DFT results

According to PBE0@PBE, a 2D form of lead(II) selenite has a theoretical band gap of 5.66 eV.
At the revPBE level, FeRu in Pm-3m shows a bulk modulus of 194 GPa.
According to SevenNet-0+D3(BJ) (machine-learned potential), ordered BaZr0.5Ti0.5O3 in P4mm, no. 99 has an energy relative to the P4/mmm structure of -11.65 meV/atom.
When ZnGeN2 (Pna21) is measured, the band gap is 3.2 eV (powder, diffuse reflectance at room temperature). According to DFT-LDA, orthorhombic ZnGeN2 in Pna21 has a theoretical smallest direct gap of 2.303 eV.
At the DFT (PBEsol) level, Na4AgF3Br2 in Immm, no. 71 (+2% uniaxial deformation along [010]) shows an energy relative to the unstrained cell of 0.942 meV/atom and a uniaxial stress, positive in tension of 0.800 GPa.
At the DFT (PBEsol) level, CaAl2C2 in P2/m shows a volume of 14.5 Å³ per atom.
According to DFT (PBEsol), Fe2Ni3 in R-3m (+1.5% biaxial strain in the (0001) plane) has a mean in-plane stress, positive in tension of 6.009 GPa.
According to RPBE, ordered Mg0.5Cd0.5Se in R3m, no. 160 (biaxial ε∥ = -1%, (10-10) plane) has a theoretical band gap of 1.32 eV.
According to PET-OMat-S (machine-learned potential), Al3P2As in Imm2 (remark: without LO-TO splitting) has a top optical phonon of 424 cm⁻¹.
Measurements on PbHfO3 (perovskite, Pbam) find a band gap of 3.4 eV (optical measurement). At the HSE03 level, cubic lead hafnium oxide in Pm-3m, no. 221 shows a theoretical smallest direct gap of 3.340 eV.
At the DFT-LDA level, Ti2GaAl in Cmmm (+1.5% biaxial strain in the (100) plane) shows a density of states within about 0.2 eV of the Fermi level of 0.855 states/eV per atom and a mean Fermi velocity of 3.145 10⁵ m/s.
Measurements on unstrained NaNiO2 (monoclinic Jahn-Teller distorted layered structure, C2/m) find an ordered moment of 1 μB (powder, for Ni, neutron diffraction). At the AM05 level, NaNiO2 in P21/c (+1% biaxial strain in the (001) plane) shows a largest spin moment on one atom of 0.704 μB.
In experiments on unstrained LiSrAlF6 (P-31c), the optical gap is 10.4 eV (optical absorption edge). At the DFT (PBE) level, lithium strontium aluminum fluoride in P312, no. 149 (lattice fixed to that of LiCaAlF6) shows a theoretical band gap of 7.75 eV.
According to DFT (PBE), In2NiSn in P3m1, no. 156 has a density of 7.393 g/cm³, a mean distance to the nearest neighbour of 2.822 Å, a lattice constant a of 3.393 Å, a lattice constant c of 9.168 Å and a mean distance from the Ni site to its 6 nearest neighbours of 2.647 Å.
According to PET-OMat-S (machine-learned potential), PdRuGeSi in Pmn21, no. 31 has a shear modulus (Hill average) of 80.45 GPa and a Young's modulus (Hill average) of 208.2 GPa.
At the DFT (PBE) level, B5N4P in R3m (-4.5% biaxial strain in the (0001) plane) shows a strain normal to the (0001) plane of 2.598 %.